Relaxed structures from a DFT study of interstitial W in HfSiO4 (I41/amd)

They can include metastable forms and reference structures, such as a clean host or a free molecule. Learned potentials proposed many of the starting structures, and made any amorphous part.

A periodic cell (Hf16O64Si16W, charge -4), relaxed in DD-RSH-CAM with forces of up to 0.25 eV/Å left:
97
Lattice="6.5812 -6.5812 5.9708 6.5812 6.5812 5.9708 -6.5812 -6.5812 5.9708" pbc="T T T"
W 1.64 0.132 1.507
O -1.17 -1.66 2.621
O 1.275 -1.767 2.716
Hf 3.101 1.532 3.506
Si 0.019 -1.612 3.708
O 3.336 -2.906 4.234
O 3.328 -0.496 4.261
O -0.021 -2.824 4.803
O 0.031 -0.427 4.81
Hf -0.075 -4.913 5.237
Si 3.309 -1.696 5.296
O -2.167 -4.943 5.585
O 4.464 -4.929 5.603
O 2.048 -4.933 5.687
O 2.084 1.533 5.696
O 4.571 1.603 5.746
O 2.087 -1.706 6.337
O 4.5 -1.665 6.374
Si -3.577 -4.848 6.541
Hf 6.469 4.881 6.583
Si 3.305 -4.937 6.708
Hf 6.584 -1.702 6.741
Hf -0.007 -1.642 6.684
Si 3.311 1.596 6.708
O 6.13 -6.319 6.978
O -0.043 -3.742 7.129
O 6.582 2.803 7.113
O -0.004 -6.147 7.156
O 6.486 -3.693 7.239
O 6.623 0.391 7.168
O -3.2 -3.695 7.701
O 3.292 -6.147 7.782
O 3.331 -3.742 7.809
O 3.309 0.408 7.806
O 3.264 2.832 7.77
O -2.846 -6.312 7.956
Hf 3.331 -8.21 8.18
Si -0.017 -4.938 8.231
Si 6.603 1.625 8.206
Hf 3.293 -1.641 8.254
Hf -3.183 -8.28 8.354
Si 6.867 -4.843 8.399
O -1.213 -1.666 8.563
O 1.2 -1.708 8.6
O -1.11 -8.322 8.665
O 1.272 -8.258 8.68
O 5.358 -1.609 8.674
O 7.767 -1.637 8.672
O -1.176 -4.93 9.336
O 1.239 -4.932 9.252
O 5.384 1.659 9.264
O 7.787 1.656 9.301
O 5.456 -4.94 9.354
Si -0.021 -1.698 9.641
Hf 3.363 -4.912 9.702
O 7.723 -4.185 9.652
Si 6.552 -1.617 9.748
Hf 9.901 1.609 9.728
Hf 3.278 1.728 9.663
Si 0.067 -8.286 9.757
O 3.504 -9.297 9.989
O 3.291 -6.955 10.13
O 9.905 -2.865 10.062
O 3.307 -2.823 10.136
O 9.838 -0.462 10.125
O 3.255 -0.426 10.129
O -0.049 -2.907 10.703
O -0.039 -0.497 10.675
O -0.036 -9.446 10.847
O 0.03 -7.043 10.784
O 6.578 -0.374 10.778
O 6.364 -2.716 10.92
Si 3.316 -8.198 11.161
Hf -0.032 -4.972 11.181
Hf 6.589 -4.854 11.248
Si 9.801 -1.705 11.152
Si 3.266 -1.61 11.231
O 2.148 -10.768 11.259
Hf 0.19 -11.633 11.434
O 2.081 -4.925 11.608
O 4.484 -4.922 11.646
O 2.102 -8.218 12.237
O 4.509 -8.19 12.235
O 2.012 -1.763 12.227
O 8.596 -1.676 12.228
O 10.977 -1.743 12.245
O 4.456 -1.658 12.318
Si 3.265 -4.956 12.704
Hf 6.537 -1.629 12.729
O 6.56 -6.174 13.103
O 6.605 -3.749 13.139
O 3.244 -6.19 13.741
O 3.285 -3.777 13.795
Hf 3.285 -8.283 14.167
Si 6.557 -4.985 14.201
O 5.295 -4.978 15.161
O 7.784 -5.047 15.213

A periodic cell (Hf16O64Si16W, charge +4, net moment 2 μB), relaxed in DD-RSH-CAM:
97
Lattice="6.5812 -6.5812 5.9708 6.5812 6.5812 5.9708 -6.5812 -6.5812 5.9708" pbc="T T T"
O 1.244 -1.819 2.581
O -1.19 -1.827 2.67
Si 0.123 -1.804 3.694
Hf 3.354 1.533 3.858
O 3.267 -2.88 4.15
O 3.271 -0.495 4.146
O -0.041 -0.314 4.354
O 0.07 -2.832 4.887
Hf 0.007 -4.969 5.229
Si 3.262 -1.694 5.221
O -4.53 -5.11 5.61
O 4.506 -4.844 5.633
O 2.086 -4.975 5.655
O -2.1 -4.873 5.681
O 2.085 1.573 5.658
O 4.494 1.556 5.673
O 4.469 -1.693 6.287
O 2.059 -1.63 6.286
Hf 6.511 -1.608 6.55
Hf 6.641 4.798 6.61
Si -3.337 -5.037 6.667
Si 3.303 -4.897 6.699
Si 3.273 1.559 6.736
Hf 0.045 -1.729 6.791
O 6.797 -3.679 7.03
O 6.366 -6.332 7.117
O -0.017 -6.172 7.108
O 6.547 2.764 7.103
O 0.006 -3.769 7.166
O 6.613 0.368 7.166
O 3.489 -6.198 7.677
O -3.273 -6.109 7.846
O 3.218 -3.756 7.83
O 3.301 0.383 7.812
O 3.261 2.769 7.799
Hf 3.191 -8.401 8.119
Hf -3.266 -8.253 8.198
Si -0.02 -4.993 8.209
Si 7.861 -3.666 8.187
Hf 3.305 -1.654 8.209
Si 6.571 1.597 8.224
O -1.204 -8.26 8.591
O 1.208 -8.209 8.6
O -1.168 -1.697 8.617
O 1.227 -1.682 8.618
O 5.405 -1.669 8.577
W 5.313 -6.364 8.667
O 7.799 -2.06 8.681
O 1.177 -5.037 9.294
O -1.231 -4.937 9.276
O 5.371 1.647 9.306
O 7.776 1.642 9.298
O 7.861 -4.715 9.353
O 5.235 -4.719 9.48
Si -0.012 -8.268 9.657
Si 0.039 -1.695 9.696
Si 6.501 -1.684 9.728
Hf 3.272 1.622 9.701
Hf 9.866 1.654 9.725
Hf 3.152 -4.772 9.846
O 3.564 -6.983 10.03
O 9.943 -2.901 10.041
O 3.232 -9.409 10.107
O 3.263 -2.791 10.145
O 9.88 -0.489 10.102
O 3.36 -0.422 10.105
O -0.008 -9.463 10.723
O -0.053 -7.049 10.73
O 0.053 -2.922 10.74
O 6.637 -0.446 10.714
O 6.5 -2.84 10.835
O 0.006 -0.507 10.762
Hf -0.026 -11.589 11.173
Si 3.343 -8.19 11.163
Hf -0.023 -4.983 11.205
Hf 6.559 -4.871 11.24
Si 9.895 -1.724 11.156
Si 3.314 -1.583 11.206
O 2.054 -4.93 11.655
O 4.465 -4.931 11.696
O 2.12 -8.084 12.226
O 8.667 -1.736 12.224
O 4.537 -8.238 12.268
O 11.074 -1.781 12.257
O 2.11 -1.607 12.261
O 4.51 -1.607 12.274
Si 3.264 -4.921 12.739
Hf 6.569 -1.663 12.689
O 6.566 -6.194 13.036
O 6.594 -3.77 13.117
O 2.866 -10.29 13.626
O 3.248 -6.132 13.805
O 3.276 -3.727 13.798
Hf 3.43 -8.103 14.162
Si 6.572 -5.008 14.163
O 5.367 -5.024 15.242
O 7.775 -5.006 15.239

A periodic cell (Hf16O64Si16W, charge +3, net moment 1 μB), relaxed in DD-RSH-CAM with forces of up to 0.13 eV/Å left:
97
Lattice="6.5812 -6.5812 5.9708 6.5812 6.5812 5.9708 -6.5812 -6.5812 5.9708" pbc="T T T"
O -1.216 -1.73 2.641
O 1.228 -1.552 2.678
Si -0.038 -1.64 3.739
Hf 3.416 1.676 3.772
O 3.321 -0.448 4.123
O 3.325 -2.867 4.176
O 0.037 -2.849 4.787
O -0.039 -0.411 4.785
Hf 0.031 -4.944 5.19
Si 3.29 -1.636 5.235
O -2.066 -4.828 5.511
O 2.072 1.626 5.546
O 2.063 -4.952 5.645
O 4.441 -4.947 5.612
O 4.49 1.655 5.629
O -4.529 -5.145 6.031
O 2.077 -1.64 6.292
O 4.494 -1.627 6.304
Hf 6.375 4.791 6.62
Si 3.258 -4.944 6.725
Si -3.047 -4.843 6.73
Hf -0.006 -1.661 6.721
Hf 6.574 -1.631 6.723
Si 3.247 1.636 6.668
O -0.026 -6.144 7.118
O -0.016 -3.74 7.126
O 6.431 -3.728 7.086
O 6.597 0.423 7.112
O 6.61 2.818 7.104
O 6.203 -6.167 7.187
W -4.933 -6.475 7.452
O -2.92 -6.149 7.733
O 3.304 -6.144 7.801
O -3.15 -3.717 7.833
O 3.294 -3.74 7.794
O 3.258 0.441 7.754
O 3.246 2.836 7.751
Hf 3.26 -8.223 8.216
Si 0.021 -4.944 8.194
Si 6.331 -4.857 8.187
Hf 3.28 -1.66 8.198
Si 6.599 1.617 8.183
Hf -3.112 -8.361 8.304
O -1.132 -8.276 8.64
O 1.234 -8.215 8.623
O 5.357 -1.671 8.636
O 7.767 -1.688 8.613
O -1.219 -1.627 8.617
O 1.197 -1.641 8.63
O 7.819 -5.159 8.878
O 5.381 1.635 9.22
O 1.215 -4.952 9.275
O -1.162 -4.946 9.308
O 7.781 1.631 9.28
O 5.351 -4.836 9.406
Hf 3.348 1.641 9.575
Si 0.065 -8.241 9.718
Hf 3.248 -4.943 9.729
Si 6.57 -1.675 9.702
Si -0.017 -1.637 9.686
Hf 9.834 1.609 9.712
O 3.233 -9.474 10.12
O 3.3 -7.042 10.119
O 9.815 -2.868 10.113
O 3.239 -2.848 10.131
O 9.834 -0.454 10.111
O 3.316 -0.409 10.13
O -0.055 -2.869 10.746
O 0.038 -9.451 10.778
O 0.02 -7.037 10.78
O 6.62 -2.895 10.771
O -0.048 -0.451 10.8
O 6.554 -0.463 10.771
Hf -0.136 -11.49 11.147
Si 3.285 -8.254 11.189
Hf 0.023 -4.976 11.177
Si 9.786 -1.658 11.172
Si 3.312 -1.637 11.177
Hf 6.509 -4.942 11.317
O 2.077 -4.947 11.61
O 4.476 -4.943 11.669
O 10.984 -1.696 12.249
O 2.035 -1.541 12.227
O 2.088 -8.266 12.277
O 4.499 -8.248 12.253
O 4.483 -1.724 12.279
O 8.618 -1.632 12.268
Si 3.258 -4.959 12.707
Hf 6.59 -1.641 12.676
O 6.598 -6.141 13.136
O 6.609 -3.745 13.14
O 3.262 -6.154 13.778
O 3.244 -3.758 13.786
Hf 3.282 -8.208 14.168
Si 6.609 -4.946 14.222
O 7.785 -4.956 15.343
O 5.367 -4.927 15.262

A periodic cell (Hf16O64Si16W, charge +3, net moment 3 μB), relaxed in DD-RSH-CAM:
97
Lattice="6.5812 -6.5812 5.9708 6.5812 6.5812 5.9708 -6.5812 -6.5812 5.9708" pbc="T T T"
W 1.639 0.094 1.488
O -1.217 -1.732 2.635
O 1.208 -1.559 2.658
Si -0.041 -1.637 3.739
Hf 3.389 1.675 3.771
O 3.315 -0.464 4.1
O 3.325 -2.877 4.171
O 0.034 -2.848 4.786
O -0.041 -0.409 4.781
Hf 0.029 -4.941 5.194
Si 3.288 -1.636 5.228
O -2.067 -4.824 5.515
O 2.069 -4.956 5.644
O 4.451 -4.957 5.616
O 2.074 1.622 5.56
O 4.489 1.647 5.629
O -4.544 -5.052 5.986
O 2.075 -1.641 6.285
O 4.491 -1.625 6.295
Hf 6.367 4.745 6.62
Si 3.265 -4.947 6.726
Si -3.086 -4.806 6.705
Hf -0.006 -1.659 6.723
Hf 6.572 -1.632 6.718
Si 3.253 1.632 6.677
O -0.031 -6.147 7.117
O -0.015 -3.74 7.125
O 6.413 -3.706 7.083
O 6.593 0.416 7.113
O 6.603 2.801 7.105
O 6.259 -6.129 7.204
O -2.983 -6.129 7.716
O 3.307 -6.147 7.802
O -3.137 -3.705 7.836
O 3.29 -3.74 7.793
O 3.26 0.437 7.762
O 3.252 2.837 7.756
Hf 3.258 -8.227 8.222
Si 0.01 -4.947 8.193
Si 6.361 -4.806 8.215
Hf 3.281 -1.658 8.196
Si 6.595 1.602 8.191
Hf -3.091 -8.417 8.299
O -1.135 -8.279 8.639
O 1.232 -8.216 8.619
O 5.357 -1.665 8.636
O 7.769 -1.683 8.613
O -1.216 -1.625 8.623
O 1.201 -1.641 8.634
O 7.82 -5.052 8.932
O 5.378 1.629 9.228
O -1.175 -4.957 9.303
O 1.207 -4.955 9.275
O 7.784 1.627 9.279
O 5.343 -4.824 9.404
Hf 3.335 1.64 9.591
Si 0.067 -8.245 9.715
Hf 3.246 -4.941 9.725
Si 6.572 -1.669 9.699
Si -0.013 -1.637 9.691
Hf 9.841 1.589 9.72
O 3.236 -9.467 10.118
O 3.297 -7.04 10.118
O 9.82 -2.871 10.119
O 3.242 -2.847 10.133
O 9.837 -0.46 10.115
O 3.317 -0.41 10.137
O -0.05 -2.877 10.748
O 0.037 -9.452 10.771
O 0.02 -7.041 10.774
O 6.62 -2.885 10.772
O -0.04 -0.464 10.818
O 6.559 -0.459 10.772
Hf -0.114 -11.487 11.148
Si 3.285 -8.25 11.19
Hf 0.015 -4.991 11.17
Si 9.789 -1.663 11.175
Si 3.317 -1.637 11.18
Hf 6.521 -4.942 11.3
O 2.073 -4.954 11.611
O 4.478 -4.952 11.662
O 2.088 -8.263 12.277
O 4.5 -8.245 12.253
O 4.492 -1.732 12.284
O 10.992 -1.697 12.251
O 2.066 -1.559 12.258
O 8.625 -1.634 12.271
Si 3.261 -4.979 12.699
Hf 6.599 -1.644 12.668
O 6.596 -6.144 13.127
O 6.604 -3.744 13.134
O 3.263 -6.165 13.777
O 3.253 -3.78 13.785
Hf 3.284 -8.213 14.172
Si 6.603 -4.949 14.213
O 7.782 -4.959 15.33
O 5.368 -4.934 15.26

A periodic cell (Hf16O64Si16W, charge +1, atomic moments summing to 0.9 μB), relaxed in r2SCAN:
97
Lattice="6.5812 -6.5812 5.9708 6.5812 6.5812 5.9708 -6.5812 -6.5812 5.9708" pbc="T T T"
O 0.482 0.426 1.262
O 1.252 -1.741 2.661
O -1.207 -1.616 2.676
Si 0.046 -1.654 3.738
Hf 3.343 1.633 3.761
O 3.346 -2.894 4.142
O 3.287 -0.444 4.147
O -0.03 -2.866 4.807
O 0.046 -0.412 4.788
Hf -0.037 -4.948 5.187
Si 3.299 -1.668 5.216
O 2.027 -4.817 5.508
O -2.063 -4.952 5.637
O -4.463 -4.925 5.604
O 4.517 1.628 5.636
O 2.088 1.635 5.696
O 4.498 -5.007 5.853
O 2.073 -1.667 6.284
O 4.506 -1.675 6.309
Hf 6.699 4.864 6.65
Si -3.273 -4.946 6.72
Si 3.078 -4.854 6.697
Hf 0.008 -1.658 6.715
Hf 6.586 -1.64 6.712
Si 3.32 1.624 6.738
O 0.004 -6.157 7.116
O 0.009 -3.726 7.128
O 6.711 -3.707 7.103
O 6.573 0.406 7.113
O 6.556 2.827 7.095
W 4.945 -6.442 7.459
O 2.825 -6.155 7.686
O -3.28 -6.157 7.803
O -3.284 -3.726 7.792
O 3.176 -3.707 7.816
O 3.314 0.406 7.805
O 3.332 2.827 7.824
Hf -3.273 -8.235 8.197
Si -0.002 -4.946 8.199
Si 6.809 -4.854 8.222
Hf 3.3 -1.64 8.206
Si 6.567 1.625 8.181
Hf 3.188 -8.298 8.269
O 1.154 -8.274 8.628
O -1.243 -8.226 8.624
O 5.381 -1.674 8.609
O 7.814 -1.667 8.635
O -1.211 -1.638 8.623
O 1.228 -1.642 8.606
O 5.389 -5.007 9.065
O 7.799 1.635 9.224
O -1.213 -4.953 9.282
O 1.188 -4.926 9.315
O 5.37 1.628 9.283
O 7.86 -4.816 9.411
Hf 9.841 1.639 9.628
Si -0.045 -8.252 9.713
Hf 3.245 -4.95 9.677
Si 6.588 -1.668 9.703
Si 0.017 -1.648 9.686
Hf 3.299 1.625 9.708
O 3.276 -9.461 10.141
O 3.247 -7.022 10.107
O 3.34 -2.888 10.103
O 9.916 -2.866 10.112
O 3.317 -0.449 10.109
O 9.841 -0.412 10.131
O 0.03 -2.88 10.748
O -0.034 -9.47 10.786
O -0.011 -7.031 10.782
O 6.54 -2.894 10.776
O 0.06 -0.442 10.783
O 6.6 -0.445 10.773
Hf 0.061 -11.532 11.212
Si 3.289 -8.229 11.204
Hf 0.007 -4.957 11.182
Si 3.351 -1.67 11.176
Si 9.84 -1.654 11.181
Hf 6.627 -4.942 11.262
O 4.526 -4.972 11.538
O 2.091 -4.944 11.59
O 11.094 -1.616 12.242
O 2.078 -8.224 12.283
O 4.516 -8.22 12.267
O 2.152 -1.693 12.262
O 8.635 -1.742 12.258
O 4.549 -1.645 12.266
Si 3.327 -4.955 12.647
Hf 6.579 -1.653 12.694
O 6.571 -6.161 13.118
O 6.548 -3.743 13.124
O 3.316 -6.162 13.742
O 3.34 -3.743 13.737
Hf 3.298 -8.239 14.174
Si 6.56 -4.955 14.214
O 5.361 -4.973 15.323
O 7.796 -4.945 15.27

A periodic cell (Hf16O64Si16W, charge -3, atomic moments summing to 0.9 μB), relaxed in r2SCAN:
97
Lattice="6.5812 -6.5812 5.9708 6.5812 6.5812 5.9708 -6.5812 -6.5812 5.9708" pbc="T T T"
W 1.617 0.084 1.505
O -1.182 -1.661 2.605
O 1.283 -1.82 2.735
Hf 3.184 1.581 3.608
Si 0.005 -1.633 3.715
O 3.337 -2.923 4.215
O 3.268 -0.485 4.238
O -0.055 -2.853 4.815
O 0.018 -0.426 4.81
Hf -0.104 -4.926 5.247
Si 3.286 -1.7 5.282
O -2.191 -4.962 5.61
O 4.459 -4.927 5.597
O 2.022 -4.943 5.669
O 2.044 1.526 5.706
O 4.513 1.593 5.655
O 2.057 -1.722 6.33
O 4.495 -1.663 6.358
Si -3.612 -4.87 6.567
Hf 6.442 4.829 6.587
Si 3.282 -4.946 6.705
Hf -0.023 -1.655 6.688
Hf 6.566 -1.711 6.739
Si 3.295 1.586 6.709
O 6.166 -6.318 6.923
O -0.057 -3.741 7.127
O 6.527 2.784 7.105
O -0.021 -6.169 7.152
O 6.493 -3.711 7.198
O 6.588 0.368 7.155
O -3.239 -3.714 7.739
O 3.284 -6.169 7.779
O 3.317 -3.74 7.806
O 3.318 0.386 7.804
O 3.276 2.834 7.768
O -2.916 -6.297 7.991
Hf 3.319 -8.226 8.185
Si -0.02 -4.947 8.227
Hf 3.283 -1.654 8.242
Si 6.578 1.601 8.212
Hf -3.185 -8.329 8.336
Si 6.878 -4.85 8.38
O -1.135 -8.304 8.648
O -1.235 -1.666 8.571
O 1.205 -1.728 8.592
O 1.272 -8.278 8.672
O 7.771 -1.654 8.667
O 5.341 -1.627 8.653
O -1.197 -4.932 9.335
O 1.239 -4.946 9.263
O 5.451 -4.948 9.329
O 5.36 1.636 9.287
O 7.789 1.648 9.29
O 7.753 -4.21 9.649
Si -0.023 -1.704 9.642
Si 0.052 -8.286 9.744
Hf 3.365 -4.926 9.686
Si 6.538 -1.631 9.742
Hf 9.873 1.597 9.722
Hf 3.267 1.713 9.672
O 3.498 -9.33 9.992
O 3.282 -6.963 10.121
O 3.307 -2.852 10.119
O 9.932 -2.884 10.074
O 9.822 -0.458 10.121
O 3.232 -0.426 10.126
O -0.071 -2.926 10.711
O 0.004 -0.488 10.682
O -0.086 -9.468 10.828
O 0.018 -7.042 10.783
O 6.562 -0.38 10.782
O 6.337 -2.746 10.914
Si 3.301 -8.213 11.162
Hf -0.03 -4.987 11.18
Hf 6.572 -4.867 11.236
Si 9.788 -1.703 11.158
Si 3.253 -1.634 11.218
Hf 0.08 -11.587 11.33
O 2.095 -10.807 11.262
O 2.052 -4.936 11.612
O 4.481 -4.945 11.618
O 2.068 -8.237 12.236
O 1.982 -1.815 12.214
O 8.568 -1.697 12.231
O 4.497 -8.211 12.252
O 4.441 -1.654 12.326
O 10.973 -1.73 12.254
Si 3.262 -4.981 12.692
Hf 6.523 -1.643 12.718
O 6.525 -6.193 13.099
O 6.565 -3.746 13.135
O 3.251 -6.213 13.748
O 3.314 -3.796 13.797
Hf 3.275 -8.293 14.164
Si 6.547 -4.994 14.195
O 5.328 -4.99 15.247
O 7.798 -5.048 15.196
